crystal & symmetry & case & theory & remark & result & observed \\
\hline
Nb$_3$V$_2$C$_2$N$_3$ & P3m1, no. 156 & neutral vanadium-on-Nb antisite (site 3 of 3), 40-atom cell, μ$_i$ = μ$_i$(pure element) & DFT (r2SCAN) & - & defect formation enthalpy ΔH$_f$ 0.2 eV & - \\
RhAu$_2$Zn$_3$ & P4/mmm, no. 123 & - & AM05 & - & density of electronic states g(E) within roughly 0.4 eV on either side of the Fermi level 0.269 states/eV per atom & - \\
TaFePd$_{14}$ & P4/mmm, no. 123 & Pt atom occupying a Pd lattice site (PtPd) (site 4 of 5), on 1 of 28 sublattice sites & PET-OMat-S (machine-learned potential) & - & substitutional energy -0.2 eV & - \\
Cu$_2$Al$_2$Se$_3$Te & C2, no. 5 & Ag atom occupying a Cu lattice site (AgCu), doped with 25% silver & M08-SO & - & calculated widest DOS gap near the Fermi level E$_F$ 4.212 eV; calculated energy of the lowest unoccupied state relative to the highest occupied state 4.212 eV & - \\
TaSiTe & P4/nmm & Se substituting for Te, 1 in 8 & TPSS & - & density of electronic states g(E) within roughly 0.4 eV on either side of the Fermi level 0.427 states/eV per atom & - \\
ScBiSb$_2$S$_6$ & Cm, no. 8 & - & rev-vdW-DF2 & - & atomic volume 23 Å³ per atom & - \\
LaIr3Pt2 & P6/mmm & neutral La vacancy, 36-atom cell, from the pure elements & rev-vdW-DF2 & doubtful: it includes the strain energy of another functional's geometry & defect formation enthalpy ΔH$_f$ 6.9 eV & - \\
SrCa3Zn & Cm & neutral Zn-on-Sr antisite (12-fold site), 30-atom cell & r²SCAN+SOC & - & density of electronic states g(E) within roughly 0.4 eV on either side of the Fermi level 0.989 states/eV per atom & - \\
Ba4SnGeBi4 & Cm & - & PET-OMat-S+D3(BJ) (machine-learned potential) & - & atomic volume 38 Å³ per atom & - \\
GaAl2N3 & P31m & neutral Al vacancy (site 2 of 2), 36-atom cell & DFT (r2SCAN) & - & calculated widest DOS gap near the Fermi level E$_F$ 2.364 eV & GaAl2N3 (alloy, P63mc): band gap = 4.87 eV (film, optical transmittance and reflectance) \\
palladium phosphide sulfide & P2$_1$3, no. 198 & neutral P self-interstitial ($\mathrm{P_{i}}$), 24-atom host supercell & DFT (PBEsol) & - & density of electronic states g(E) within roughly 0.4 eV on either side of the Fermi level 0.434 states/eV per atom & - \\
MgPtGa$_3$ & I4mm, no. 107 & (100) surface plane, slab thickness = 7.6 Å & DFT (PBEsol) & - & electron work function 3.8 eV & - \\
iron disilicide & P4/mmm, no. 123 & Os atom occupying a Fe lattice site (OsFe), on 1 of 8 sublattice sites & r²SCAN+rVV10 & - & substitutional energy 0.3 eV & - \\
TiTaO$_4$ & P2/c, no. 13 & (001) surface plane, slab thickness = 5.0 Å & DFT (PBEsol) & doubtful & surface energy σ 1.2 J/m² & - \\
YAu$_2$In & - & (110) film, about 7 Å thick, with mercury in place of the outermost gold & HISS & - & electron work function 4.3 eV & - \\
Cd$_3$SnSe$_4$ & I-42m, no. 121 & (100) surface plane, slab thickness = 9.4 Å & N12 & doubtful: it includes the strain energy of another functional's geometry & surface energy σ 0.5 J/m² & - \\